With DSH, we obtain for MgCd3S2Se2 [R3m] (+1% biaxial strain in the (0001) plane) a computed direct band gap of 1.599 eV.

Calculations on Na2TiTeO6 [No. 146] (-0.8% biaxial strain in the (0001) plane) with DFT (PBEsol) (remark: without LO-TO splitting) yield a top zone-centre optical mode of 680 1/cm.

With r²SCAN+D3(BJ), we obtain for MgTe [R-3m] (remark: without LO-TO splitting) a top zone-centre optical mode of 261 1/cm.

Calculations on Cu2Al2SeSTe2 [No. 5] with DFT (r2SCAN) (remark: without LO-TO splitting) yield a top zone-centre optical mode of 383 1/cm.

Calculations on LuGeS [No. 129] with rMS-RPBEl yield a cell volume per atom of 19.8 Å3/atom.

With WC, we obtain for InGaPSb [Pmm2] (+2% biaxial strain in the (100) plane) a strain-induced change in total energy of 8.062 meV/atom and an avg. in-plane stress (+ = tension) of 2.313 GPa.

With PET-OMAD-S+D3(BJ) (machine-learned potential), we obtain for gamma-gallium selenide a cell volume per atom of 22.9 Å3/atom. Measurements on GaSe (P63/mmc) find a volume of 24.13 Å³/atom (diffraction).

Calculations on cadmium pyroarsenate [No. 15] with hybrid DFT (HSE06) (remark: doubtful) yield a computed energy gap of 3.72 eV.

With PET-OMat-S (machine-learned potential), we obtain for InAl2NP2 [No. 44] a bulk elastic modulus of 91 GPa.

Calculations on Cd4SSeTe2 [No. 121] with PBEsol+D3(BJ)+U yield a reciprocal of the direction-averaged inverse hole effective mass of 0.150 m0.

With GFN1-xTB (tight binding), we obtain for cubic spinel zinc gallate (+3% uniaxial strain along [110]) a frequency of the lowest Γ-point optical mode (negative values denote imaginary frequencies) of 47.93 1/cm.

With optB86b-vdW, we obtain for MgScRh [No. 189] a density of states N(E) averaged over approximately E_F ± 0.2 eV of 0.635 states/eV per atom.

Calculations on In3Ga2AlAs6 [P-4m2] with hybrid DFT (HSE06) yield a computed direct band gap of 0.971 eV.

Calculations on Pt2CuZn [No. 65] with hybrid DFT (HSE06) yield a density of states N(E) averaged over approximately E_F ± 0.2 eV of 0.275 states/eV per atom, a mean Fermi velocity ⟨v_F⟩ of 9.168 10⁵ m/s, a G_Hill of 65.62 GPa, an isotropic Young's modulus in the Voigt–Reuss–Hill (VRH) scheme of 176.6 GPa, a Poisson's ratio (Hill) of 0.346 and a longitudinal sound velocity v_l (polycrystalline) of 4.242 km/s.

With DFT (PBEsol), we obtain for Cd2ScGe [No. 123] (on the lattice of Mg2ScGe) an ab-plane electron-phonon resistivity at 300 K of 9.575 μΩ cm, a phonon-limited electrical resistivity ρ_c at 300 K of 12.89 μΩ cm, an EPC constant λ of 0.253 and an electronic MFP λ_e (T = 300 K) of 13.89 nm.

With PET-OMAD-S (machine-learned potential), we obtain for AlB3Sb2As2 [No. 8] (remark: without LO-TO splitting) a top zone-centre optical mode of 624 1/cm.

Calculations on BaSr3Ni4Si4 [No. 107] (+0.75% biaxial strain in the (100) plane) with DFT (PBEsol) yield a frequency of the lowest Γ-point optical mode (negative values denote imaginary frequencies) of 72.73 1/cm.

Calculations on CdHg2BeS4 [No. 8] with r²SCAN+rVV10 (remark: doubtful: it includes the strain energy of another functional's geometry) yield an E_form of -0.60 eV atom⁻¹.

With DFT (PBEsol), we obtain for Ba4BiP3O10 [P1] (remark: without LO-TO splitting) a top zone-centre optical mode of 876 1/cm.

With SCAN+rVV10, we obtain for AlB6N4P3 [No. 160] (+3% biaxial strain in the (0001) plane) a computed energy gap of 0.45 eV.

With DFT (PBEsol), we obtain for Ag2CoBr4 [No. 121] (remark: doubtful) a conduction-band effective mass of 7.43 m0.

With DFT (r2SCAN), we obtain for PbHg2ZnTe2S2 [No. 25] a ρ of 6.641 g/cm3, an average nearest-neighbor distance of 2.614 Å, a unit-cell parameter a of 4.413 Å, a b-axis length of 9.124 Å, a lattice parameter c of 6.166 Å and a mean interatomic distance between tellurium and its 4 nearest neighbouring atoms of 2.845 Å.

With SevenNet-l3i5 (machine-learned potential), we obtain for cubic antiperovskite Sr3GeO a cell volume per atom of 26.2 Å3/atom. When Sr3GeO (Pnma) is measured, the volume is 25.73 Å³/atom (diffraction).

With DFT (PBEsol), we obtain for CdSc2O4 [No. 227] a cell volume per atom of 12.8 Å3/atom.